Compound, Symmetry, System, experimental value, Method, Average volume per atom [A^3/atom]
Ba2MgB6O12, "R-3, no. 148", at 3 GPa, "Ba2MgB6O12 (R-3) at ambient pressure: volume 11.57 Å³/atom (293 K, diffraction)", MACE-MPA-0 (machine-learned potential), 12
Ta4CN3, "Cmmm, no. 65", -, -, PBE, 11
C15 ZrMo2, "Fd-3m, no. 227", -0.8% biaxial strain in the (001) plane, unstrained ZrMo2 (Fd-3m): volume 18.15 Å³/atom (diffraction), PET-OMat-S (machine-learned potential), 18
SnGe3Si8, "P3m1, no. 156", -1.2% biaxial strain in the (0001) plane, -, PBEsol, 21
Mg4SSe3, "Cm, no. 8", Cm order with 46% unlike pairs, -, MACE-MPA-0 (machine-learned potential), 26
HfSiGe2, "P-4m2, no. 115", -, -, PBEsol, 24
K2NiF4-type potassium tetrafluoromanganate(II), -, -, -, PBEsol, 16
Ba2ZrSnO6, "P4/mmm, no. 123", at 8 GPa, -, PBEsol, 14
YScAlN3, P3m1, -, -, LAK, 12
HfZrSe2Te2, "P-3m1, no. 164", +1.5% biaxial strain in the (0001) plane, -, r2SCAN+D3(BJ), 29
Hf2Ti3Mo3N8, Pm, +1.5% uniaxial strain along [001], -, PBE, 11
La2ScAlO6, "I4/m, no. 87", +0.8% biaxial strain in the (001) plane, -, PBEsol, 12